BaCa2MgSi2O8 (P-3) by mBJ → calculated Eg 7.11 eV
ZnGaAsS (R3m) by DFT-LDA → volume per atom 20.5 Å³/atom
ZnSnPAs (I2_12_12_1) by HISS → volume per atom 23.6 Å³/atom
Y4Rh3Pd (P4/mmm) by DFT (PBEsol) → volume per atom 19.7 Å³/atom
LaCuGa2 (R-3m), in the LaAuGa2 lattice by r2SCAN meta-GGA → wavenumber of the lowest-lying optical phonon at the Brillouin zone centre (negative if imaginary) 85.83 cm-1
MgIrP (P-6m2) by DFT (PBEsol) → ΔHf -0.52 eV/atom
In2As (P6_3/mmc) by DFT (PBEsol) (remark: doubtful) → average DOS within approximately ±0.2 eV of the Fermi level 0.340 states/eV per atom
CsKTe (F-43m) by AFQMC → bulk modulus B 13 GPa
MgZn3O4 (P-43m), -3% uniaxial strain along [001] by HSE06 hybrid DFT → calculated Eg 2.99 eV; vs measured: Mg0.25Zn0.75O (alloy, wurtzite, P63mc): band gap 3.8 eV (film, 300 K, optical absorption)
Li6NI3 (P-3m1) by r2SCAN meta-GGA → electron effective mass 0.39 m₀
cubic antiperovskite Mg3NAs, pressurized to 5 GPa by HSE06 hybrid DFT → volume per atom 14.1 Å³/atom
Ba3SrTa2S9 (P-3m1) by DFT (PBEsol) → ΔHf -1.60 eV/atom